Simulation summary

HSE06 predicts that RbK2IrO2 in Pnnm has a theoretical band gap of 2.8 eV.
r2SCAN gives La2NiZrS5 in Cmc2_1 a nearest-neighbour bond length d(Ni–S) of 2.21 Å, a nearest-neighbour bond length d(Zr–S) of 2.46 Å and a nearest-neighbour bond length d(La–S) of 2.86 Å.
r2SCAN predicts that Ag2In in I4/mmm has an interband ε_2 at 3 eV of 9.7 and an interband ε_2 at 5 eV of 2.6.
r2SCAN gives Y6Ge2As3Se in C2/m a R at λ = 450 nm of 32 %, a R at λ = 550 nm of 31 %, a R at λ = 633 nm of 33 % and a R at λ = 650 nm of 33 %.
r2SCAN gives Np3ZrP4 in Cmmm a nearest-neighbour bond length d(Zr–P) of 2.72 Å and a nearest-neighbour bond length d(Np–P) of 2.81 Å.
r2SCAN shifted to the HSE06 gap predicts that CaSO4 in P6222 has a refractive index perpendicular to the c axis at 589 nm of 1.55 and a RI at 589 nm (along c) of 1.59. As measured, it has a refractive index of 1.505 (γ, at 589 nm, in the basal plane) and a refractive index of 1.546 (γ (soluble anhydrite), at 589 nm, along c).
HSE06 predicts that elpasolite Cs2NaCeCl6 has a theoretical E_g^dir of 4.84 eV. In the lab, Cs2NaCeCl6 (Fm-3m) shows an optical gap of 3.52 eV (nanostructure, UV-vis absorption).
r2SCAN+rVV10 predicts that YGaI in P-3m1 has a V_zz at the Y nucleus of 0.76 ×10²¹ V/m², a η of the EFG at Y of 0.00, a V_zz at the Ga nucleus of -1.62 ×10²¹ V/m², a η of the EFG at Ga of 0.00, a magnitude of the Ga quadrupole coupling constant of 6.69 MHz and a highest NQR transition frequency for Ga of 3.34 MHz.
r2SCAN+U shifted to the HSE06 gap gives KSrUBr6 in P-31c a direct absorption onset at α = 1 μm⁻¹ of 3.28 eV, a theoretical absorption onset relative to the band gap of 0.00 eV, a direct absorption onset at α = 10 μm⁻¹ of 3.55 eV, an absorption coefficient at 589 nm from direct transitions of 0.00 per μm and an ideal solar cell efficiency for a 0.5 μm thick absorber with direct absorption only of 2.0 %.
r2SCAN gives otavite (CdCO3) in R-3c a ratio of bulk to shear moduli (K/G) of 2.96, a P-wave velocity V_P of 5.57 km/s, a speed of sound (transverse waves) of 2.69 km/s, an average elastic wave velocity v_m of 3.02 km/s, a Debye temperature of 398 K and a theoretical minimum κ_L of 1.2 W m-1 K-1.
r2SCAN predicts that Sr3(BO3)2 in R-3c has a mean Sr Bader volume of 16.6 Å3, a mean B Bader volume of 1.6 Å3 and a mean O Bader volume of 15.9 Å3.
r2SCAN+rVV10 gives C12H17MnN3 in P-1 an average net Bader charge per N atom of -1.32 e, an average net Bader charge per H atom of 0.02 e, an average net Bader charge per Mn atom of 1.36 e and an average net Bader charge per C atom of 0.19 e.
r2SCAN gives HfRh4Zn2Al in P4/mmm a volume of 14 Å^3/atom.
r2SCAN+rVV10 gives AuInZrTe3 in Cmcm a R at λ = 450 nm of 48 %, a R at λ = 550 nm of 48 %, a R at λ = 633 nm of 50 % and a R at λ = 650 nm of 50 %.
r2SCAN predicts that Pt2TaGa in P63/mmc has an interband ε_2 at 0.5 eV of 2.1, an interband ε_2 at 0.75 eV of 5.2, an interband ε_2 at 1 eV of 15, an interband ε_2 at 1.25 eV of 26, an interband ε_2 at 1.5 eV of 18 and an interband ε_2 at 2 eV of 9.3.
r2SCAN+rVV10 predicts that BaSrSb2 in P-62m has a B_0 of 34 GPa.
r2SCAN gives BaPt2SnSb in P2_1/m an absorption cross section per unit volume of a small sphere in water from 400 to 700 nm of 24 μm²/μm³ and an absorption cross section per unit volume of a small sphere in water from 700 to 1350 nm of 5.2 μm²/μm³.
r2SCAN gives Ca4MgIr in C2/c an interband ε_2 at 0.5 eV of 78, an interband ε_2 at 0.75 eV of 46, an interband ε_2 at 1 eV of 30, an interband ε_2 at 1.25 eV of 19, an interband ε_2 at 1.5 eV of 13 and an interband ε_2 at 2 eV of 7.3.
r2SCAN gives YPdPtAl in P6_3mc a mean Y Bader volume of 14.6 Å3, a mean Pd Bader volume of 23.2 Å3, a mean Pt Bader volume of 28.2 Å3 and a mean Al Bader volume of 8.7 Å3.
r2SCAN gives Er4Si2O7S3 in I4_1/amd an energy separation ΔE to the next valence band of 0.05 eV.
r2SCAN gives Ni2Pd3Cu in P4/mmm a nearest-neighbour bond length d(Ni–Pd) of 2.59 Å and a nearest-neighbour bond length d(Pd–Cu) of 2.63 Å.
r2SCAN+rVV10 predicts that InSbTe3 in P2_1/m has an In 5s orbital occupancy per atom of 1.2, a centroid of the occupied In 5s PDOS (E_F = 0) of -5.89 eV, an In 5p orbital occupancy per atom of 1.8, a Sb 5s orbital occupancy per atom of 1.9, a centroid of the occupied Sb 5s PDOS (E_F = 0) of -8.95 eV and a Sb 5p orbital occupancy per atom of 2.7.
r2SCAN+U predicts that Li3FeSiO5 in Pna21 has a net spin moment of 0.0 Bohr magnetons per atom.
r2SCAN shifted to the HSE06 gap gives BiGa2IrO8 in Cmmm a theoretical absorption onset relative to the band gap of 0.32 eV, a direct absorption onset at α = 10 μm⁻¹ of 2.27 eV, an absorption coefficient at 589 nm from direct transitions of 1.2 per μm and an ideal solar cell efficiency for a 0.5 μm thick absorber with direct absorption only of 20.2 %.